## Hf9W4S in P63/mmc
r2SCAN results
formation energy: -0.31 eV per atom

## orthorhombic RhSi
r2SCAN results
formation energy: -0.85 eV per atom
expt.: RhSi (P213): formation enthalpy = -122.17 kJ/mol

## Cr$_{3}$MnGa$_{2}$ in P4mm, #99
r2SCAN results
formation energy: -0.09 eV per atom

## Hf$_{3}$Si$_{2}$ in P4/mbm, #127
r2SCAN results
formation energy: -0.85 eV per atom

## NaPrTe$_{2}$ in Fd$\bar{3}$m, #227
r2SCAN+rVV10 results
formation energy: -1.58 eV per atom

## BaNi4O8 in R-3m
r2SCAN+U results
formation energy: -1.25 eV per atom

## ZrTi$_{2}$PdO in Cmcm, #63
r2SCAN results
formation energy: -1.41 eV per atom

## Li2Cu2Si in R-3m
r2SCAN results
formation energy: -0.21 eV per atom

## ZnGeAsP in I2$_{1}$2$_{1}$2$_{1}$, #24
HSE06 results
formation energy: -0.25 eV per atom

## Al$_{3}$AsSe$_{3}$ in Cm, #8
r2SCAN results
formation energy: -0.89 eV per atom

## SrI$_{2}$ in Pbca, #61
HSE06+D3 results
formation energy: -1.93 eV per atom
expt.: formation enthalpy = -562 kJ/mol, or -1.94 eV/atom (quoted from a thermochemical compilation)

## K$_{2}$Cd$_{3}$GeAs$_{4}$ in Ibam, #72
r2SCAN results
formation energy: -0.37 eV per atom